crystal, space group, theory, result, measured
tetragonal InKSe2, No. 122, AM05, computed smallest direct gap 1.458 eV, "InKSe2 (C2/c): optical gap = 2.71 eV (at an unstated temperature, from a Tauc plot of absorption, on a film)"
TaTi2C2Si, P-6m2, DFT-PBE, ΔEf -0.81 eV per atom, -